Compound; Space group; Case; expt.; Functional; Result
CaAgF4; No. 15; neutral V_{Ag} defect, supercell of 24 atoms; -; HSE06; "computed widest gap near the Fermi level 4.306 eV; computed gap between filled and empty levels 0.090 eV; net spin moment of the cell 1 μB; largest spin moment on one atom 0.322 μB"
Ga3AlP4; C2221; -; -; HSE06; "computed widest gap near the Fermi level 2.294 eV; computed gap between filled and empty levels 2.294 eV"
tetragonal YNbO4; I41/a; Bi substituting for Nb, 10% Bi; YNbO4 (C2/c): optical gap = 4.4 eV (at an unstated temperature, from Tauc plots of transmittance, on a single crystal); HSE06; "computed widest gap near the Fermi level 3.660 eV; computed gap between filled and empty levels 3.660 eV"
MgCd2HgSe4; No. 25; neutral V_{Hg} defect, supercell of 32 atoms; -; HSE06; "computed widest gap near the Fermi level 1.546 eV; computed gap between filled and empty levels 0.000 eV"